Computed values

Au2Ga2Se3Te in P3m1 by PBE+D3(BJ) => density 6.964 g/cc, mean NN distance 2.523 Å, unit-cell parameter a 4.016 Å, c-axis length 15.33 Å, average distance from the Au site to its 4 nearest neighbors 2.594 Å
chalcopyrite ZnSnAs2 by DFT (PBEsol) => density 5.526 g/cc, mean NN distance 2.495 Å, unit-cell parameter a 5.845 Å, c-axis length 11.75 Å, average distance from the As site to its 4 nearest neighbors 2.538 Å [experiment: density = 5.53 g/cm³ (298 K, pycnometry), a = 5.852 Å]
Al12P6As3BiSb2 in P1 by DFT (PBEsol) => density 3.536 g/cc, mean NN distance 2.421 Å, unit-cell parameter a 8.074 Å, b 9.016 Å, c-axis length 9.027 Å, average distance from the Al site to its 4 nearest neighbors 2.475 Å
In2GaAlN4 in P3m1, P3m1-ordered, unlike-pair fraction 30% by DFT (PBE) => density 5.843 g/cc, mean NN distance 2.000 Å, unit-cell parameter a 3.368 Å, c-axis length 22.12 Å
Zr2Si6C5Ge3 in P3m1 by rev-vdW-DF2 => density 4.447 g/cc, mean NN distance 2.057 Å, unit-cell parameter a 3.266 Å, c-axis length 25.43 Å, d_avg (Zr site to first-shell neighbours) 2.088 Å
MgSiAs2 in R-3m by DFT (PBEsol) => density 4.495 g/cc, mean NN distance 2.598 Å, unit-cell parameter a 3.630 Å, c-axis length 19.64 Å, average distance from the As site to its 6 nearest neighbors 2.665 Å
Li2PtIn in F-43m by DFT (PBEsol) => density 8.642 g/cc, mean NN distance 2.724 Å, unit-cell parameter a 6.290 Å, average distance from the In site to its 8 nearest neighbors 2.724 Å
wurtzite InSb by DFT (r2SCAN) => density 5.578 g/cc, mean NN distance 2.836 Å, unit-cell parameter a 4.623 Å, c-axis length 7.610 Å, average distance from the Sb site to its 4 nearest neighbors 2.839 Å [experiment: InSb (F-43m): density = 5.78 g/cm³ (300 K); InSb (P63mc): a = 4.571, c = 7.522 Å (nanostructure, X-ray diffraction)]
TiSiN in I-4m2 by DFT (PBE) => density 4.360 g/cc, mean NN distance 1.919 Å, unit-cell parameter a 4.435 Å, c-axis length 6.967 Å, average distance from the Si site to its 3 nearest neighbors 2.099 Å
Cs4ZnCl6 in Im-3m, +3% strain applied along the [001] axis by DFT (PBEsol) => density 3.011 g/cc, mean NN distance 2.815 Å, minimum distance from Cs to its nearest neighbors 3.363 Å, longest Cs bond length in the first coordination shell 3.429 Å, mean ε_trans -0.797 %
beta-Li3Sb by DFT (PBEsol) => density 3.461 g/cc, mean NN distance 2.811 Å, unit-cell parameter a 6.492 Å, average distance from the Li site to its 8 nearest neighbors 2.811 Å [experiment: density = 3.29 g/cm³ (β), a = 6.559 Å (β, cubic, high-temperature phase)]
CaAgAs in P63/mmc by DFT (PBE) => density 5.387 g/cc, mean NN distance 2.814 Å, unit-cell parameter a 4.494 Å, c-axis length 7.856 Å, average distance from the Ca site to its 12 nearest neighbors 3.254 Å